{"compound": "MgLa3O", "space_group": "Pm-3m", "system": "+1% uniaxial strain along [001]", "method": "MACE-MPA-0 (machine-learned potential)", "energy relative to the unstrained structure [meV atom⁻¹]": 0.502, "uniaxial stress (tension positive) [GPa]": 0.607}
{"compound": "SnO", "space_group": "Pmn21", "system": "-0.5% biaxial strain in the (100) plane", "method": "rev-vdW-DF2", "directionally averaged hole effective mass (harmonic mean) [mₑ]": 0.892, "energy relative to the unstrained structure [meV atom⁻¹]": 0.263, "⟨σ_∥⟩ (tension positive) [GPa]": -0.172}
{"compound": "tetragonal Lu5Se4O", "space_group": "I4/mmm, #139", "method": "r2SCAN", "average DOS within approximately ±0.2 eV of the Fermi level [states/eV per atom]": 0.392}
{"compound": "Fe2In", "space_group": "P-3m1", "method": "revTPSS", "net magnetization [μB per atom]": 1.65}
{"compound": "cubic NiMgAs", "space_group": "F-43m, #216", "method": "r2SCAN", "ΔE_f [eV per atom]": -0.45}
{"compound": "tetragonal ZnSc2GeO6", "space_group": "P4/mmm, #123", "method": "PBEsol", "atomic volume [A^3/atom]": 10.5}
{"compound": "orthorhombic MoNbS4", "space_group": "Pmma, #51", "method": "r2SCAN", "average DOS within approximately ±0.4 eV of the Fermi level [states/eV per atom]": 0.485}
{"compound": "cadmium germanium phosphide chalcopyrite", "method": "r2SCAN", "ΔE_f [eV per atom]": -0.16, "experiment": "formation enthalpy = -97.2 kJ/mol"}
{"compound": "monoclinic LiH2I", "space_group": "P21/m, #11", "system": "biaxial ε_∥ = +0.75%, (001) plane", "method": "PET-MAD-S 1.6+D3(BJ) (machine-learned potential)", "energy relative to the unstrained structure [meV atom⁻¹]": 0.264, "⟨σ_∥⟩ (tension positive) [GPa]": 0.289}
{"compound": "monoclinic Ti4Ru3Cu", "space_group": "C2/m, #12", "method": "PBEsol", "average DOS within approximately ±0.4 eV of the Fermi level [states/eV per atom]": 0.598, "relative energy vs. Pmmm ordering [meV atom⁻¹]": 0.360}
{"compound": "trigonal Pb5CdSe3Te3", "space_group": "P3m1, #156", "method": "B3LYP", "theoretical minimum direct energy gap [eV]": 1.447}
{"compound": "monoclinic InAlBSb3", "space_group": "Cm, #8", "system": "Cm atomic arrangement with 57% mixed pairs", "method": "LDA", "atomic volume [A^3/atom]": 25.9}
{"compound": "tetragonal La10Ag8LiZn", "space_group": "I4/mmm, #139", "method": "HISS", "theoretical VBM–CBM gap [eV]": 0.00}
{"compound": "cubic NiPt3Si8", "space_group": "Pm-3m, #221", "method": "SCAN+rVV10", "atomic volume [A^3/atom]": 15.0}
{"compound": "hexagonal MoP2 (molybdenum diphosphide)", "space_group": "P6/mmm, #191", "method": "MS-PBEl", "atomic volume [A^3/atom]": 13.7}
{"compound": "CrRh3", "space_group": "Pm-3m", "system": "spins tetrahedral", "method": "r2SCAN", "net magnetization [μB per atom]": 0.00}
{"compound": "orthorhombic ordered In0.5Ga0.5As0.5Sb0.5", "space_group": "Pmmn, #59", "method": "WC", "remark": "doubtful", "average DOS within approximately ±0.2 eV of the Fermi level [states/eV per atom]": 0.337}
{"compound": "IrIn2", "space_group": "Fddd", "system": "-2.25% uniaxial strain along [100]", "method": "HSE06", "average DOS within approximately ±0.4 eV of the Fermi level [states/eV per atom]": 0.390, "energy relative to the unstrained structure [meV atom⁻¹]": 4.655, "uniaxial stress (tension positive) [GPa]": -3.317}
{"compound": "Na3Sc3Ga2N6", "space_group": "P-6", "system": "+1.6% biaxial strain in the (0001) plane", "method": "r2SCAN", "lattice constant a [Å]": 7.013, "cell length c [Å]": 4.492, "mass per unit volume [g/cm3]": 3.708, "mean nearest-neighbour distance [Å]": 2.014, "minimum distance from Ga to its nearest neighbors [Å]": 1.870, "distance from gallium to the furthest atom in its first coordination sphere [Å]": 1.918}
{"compound": "monoclinic BeCuGaSe3", "space_group": "Cc, #9", "system": "biaxial ε_∥ = -1%, (001) plane", "method": "r2SCAN", "energy relative to the unstrained structure [meV atom⁻¹]": 2.085, "⟨σ_∥⟩ (tension positive) [GPa]": -1.623}
{"compound": "tetragonal BaSr2GaO4F", "space_group": "I4/mcm, #140", "method": "r2SCAN", "m_e* [mₑ]": 0.41}
{"compound": "AgPSe", "space_group": "Pnma", "method": "HSE06", "average DOS within approximately ±0.4 eV of the Fermi level [states/eV per atom]": 0.061}
{"compound": "cubic CaCu", "space_group": "Pm-3m, #221", "method": "r2SCAN", "elastic constant C44 [GPa]": 21.50, "Voigt-Reuss-Hill Poisson ratio ν_VRH": 0.291, "speed of sound (longitudinal, polycrystalline) [km s⁻¹]": 4.193, "transverse acoustic velocity v_T in polycrystalline form [km s⁻¹]": 2.278, "Debye temperature from elastic constants [K]": 269.9}
{"compound": "monoclinic ordered Zr0.5Ti1.5Pt2InSb", "space_group": "C2, #5", "method": "PBEsol", "atomic volume [A^3/atom]": 19.9}
{"compound": "hexagonal BaZn2Si", "space_group": "P63/mmc, #194", "method": "r2SCAN+SOC", "atomic volume [A^3/atom]": 23.5}
{"compound": "hexagonal UFe3B2", "space_group": "P6/mmm, #191", "system": "biaxial ε_∥ = +3%, (0001) plane", "method": "PBEsol+SOC", "atomic volume [A^3/atom]": 10.7, "experiment": "unstrained UFe3B2 (P6/mmm): volume = 11.04 Å³/atom (diffraction)"}
{"compound": "orthorhombic Ti6MoCu", "space_group": "Pmmm, #47", "method": "PBEsol", "incompressibility [GPa]": 132}
{"compound": "trigonal SrMg2P2O8", "space_group": "P-3, #147", "method": "r2SCAN", "elastic constant C33 [GPa]": 115.7, "elastic constant C44 [GPa]": 27.05, "Voigt-Reuss-Hill Poisson ratio ν_VRH": 0.342, "speed of sound (longitudinal, polycrystalline) [km s⁻¹]": 6.453, "transverse acoustic velocity v_T in polycrystalline form [km s⁻¹]": 3.160, "Debye temperature from elastic constants [K]": 435.7}
{"compound": "trigonal NbW2S3Se3", "space_group": "P3m1, #156", "method": "r2SCAN+D3(BJ)", "theoretical VBM–CBM gap [eV]": 0.00}
{"compound": "rhombohedral Rh4CuAl3", "space_group": "R-3m, #166", "system": "-0.5% strain applied along the [1-100] axis", "method": "SG4", "average DOS within approximately ±0.2 eV of the Fermi level [states/eV per atom]": 0.372}
{"compound": "rhombohedral Zn3InAlSe6", "space_group": "R3, #146", "method": "PBEsol", "ΔE_f [eV per atom]": -0.66}
{"compound": "orthorhombic Al2NbB4", "space_group": "Immm, #71", "method": "r2SCAN", "reflectance (589 nm) [%]": 48.35, "refractive index at 589 nm": 3.050, "absorption index k at 589 nm": 2.687, "refractive index at 193 nm": 2.361, "absorption index k at 193 nm": 2.587}